| crystal | symmetry | case | experiment | method | remark | calculated band gap [eV] |
|---|---|---|---|---|---|---|
| rhombohedral C3 Lu2 N6 | R32, #155 | biaxial ε_∥ = +2.25%, (10-10) plane | - | AM05 | - | 3.4 |
| NiAs-type titanium arsenide | - | at a pressure of 4 GPa | - | PBEsol+DMFT | - | 0.0 |
| tetragonal Cs1 Cu1 I2 | P4/nmm, #129 | - | - | DD-r2SCANH | - | 2.7 |
| rhombohedral Cd2 Pb2 Se1 Te3 | R3m, #160 | - | - | PBEsol0+SOC | - | 1.5 |
| Mg2Si2GeO8 | C2 | - | - | GGA-PBEsol | - | 4.2 |
| rhombohedral Ge3 S2 Se2 Sn1 | R3m, #160 | - | - | HSE12s | doubtful: it relaxed to a cell whose proportions differ from the given one's by over 8% | 0.5 |
| hexagonal yttrium(III) oxide | P-3m1, #164 | - | Y2O3 (Ia-3): band gap 5.5 eV | GGA-PBEsol | - | 4.1 |
| orthorhombic Al2 Ga1 N3 | Imm2, #44 | +1.5% strain applied along the [001] axis | Al2 Ga1 N3 (alloy, P63mc): band gap 4.87 eV (film, optical transmittance and reflectance) | HSE06 hybrid DFT | - | 4.5 |
| monoclinic H8 Mg2 Pd1 Pt1 | C2/m, #12 | - | - | HSE06 hybrid DFT | - | 0.0 |
| monoclinic Ag2 Se3 Si1 | C2/c, #15 | - | - | HISS | - | 1.5 |
| orthorhombic LaCoO3 (lanthanum cobalt oxide) | Imma, #74 | fixed LaAlO3 cell | unstrained LaCoO3 (rhombohedral distorted perovskite, R-3c): band gap 0.6 eV | AM05 | - | 0.0 |
| tetragonal Bi1 Hf2 Ir2 Sb1 | P-4m2, #115 | - | - | r2SCAN meta-GGA | - | 0.5 |
| tetragonal Ba1 Bi2 Ca2 O1 Sr1 | I4mm, #107 | - | - | RS-DDH | - | 1.2 |
| orthorhombic CH3Cl | Cmc21, #36 | at a pressure of 6 GPa | - | revM11 | - | 12.8 |
| MgCd3O4 | Cmmm | - | - | HSE06 hybrid DFT | - | 1.3 |
| rhombohedral Al4 S2 Se1 Te1 | R3m, #160 | at a pressure of 4 GPa | - | evGW0@PBEsol | - | 0.9 |